First-principles data

formula; symmetry; functional; result; experiment
MgYTlCl6; P-31c; r²SCAN+rVV10 shifted to the HSE06 gap; "n∞ 1.76; ε∞ 3.11; 589 nm refractive index 1.80; long-wavelength Δn 0.002; birefringence Δn at 589 nm 0.001; reciprocal dispersive power 33"; -
Zn4Au2Ni3; C2/m; r2SCAN; "reflectivity (450 nm) 47 %; reflectivity (550 nm) 52 %; reflectivity (633 nm) 59 %; reflectivity (650 nm) 60 %"; -
La4GeSe2S; Imma; r²SCAN+rVV10; "shortest La–Ge distance 2.99 Å; shortest La–S distance 3.00 Å; shortest La–Se distance 3.08 Å"; -
Ag6InGa; P4/mmm; r2SCAN; "number of 4s electrons per gallium atom in filled states 1.5; occupied Ga 4s band center relative to the Fermi level -6.37 eV; number of 4p electrons per gallium atom in filled states 2.6; occupied Ga 4p band center relative to the Fermi level -3.31 eV"; -
ScYSi4CN6; P6_3mc; r2SCAN; "linear pressure coefficient of Eg 1.1 meV/GPa; calculated volumetric deformation potential of the energy gap -0.21 eV; calculated volume deformation potential of the minimum direct band gap -0.21 eV; K 185 GPa"; -
AuYSi; P6_3/mmc; r2SCAN; V/N 20.7 Å3/atom; AuYSi (P63mc): volume 20.03 Å³/atom (diffraction)
SnGd2S5; Pbam; r2SCAN; average electron effective mass 0.25 m0; -
La2MnRh4Ge3; P-4m2; r2SCAN; "principal EFG component Vzz at the La site -3.13 ×10²¹ V/m²; asymmetry parameter η of the La EFG tensor 0.75; magnitude of the La quadrupole coupling constant 15.6 MHz; La NQR frequency ν_NQR (highest line) 3.14 MHz; principal EFG component Vzz at the Mn site 2.20 ×10²¹ V/m²; asymmetry parameter η of the Mn EFG tensor 0.00"; -
GaZn2Te4; I-42m; r²SCAN+rVV10; "average Bader volume per Zn atom 16.8 Å3; average Bader volume per Ga atom 18.1 Å3; average Bader volume per Te atom 38.3 Å3"; -
Sn4Pd4La3; Immm; r2SCAN; "ε2^inter(0.5 eV) 74; ε2^inter(0.75 eV) 36; ε2^inter(1 eV) 31; ε2^inter(1.25 eV) 25; ε2^inter(1.5 eV) 22; ε2^inter(2 eV) 17"; -
Au2RhMn; I-4m2; r2SCAN; "shortest Mn–Au distance 2.81 Å; shortest Mn–Rh distance 2.81 Å; shortest Rh–Au distance 2.81 Å"; -
In3S4; R-3m; r²SCAN+rVV10; shortest In–S distance 2.52 Å; -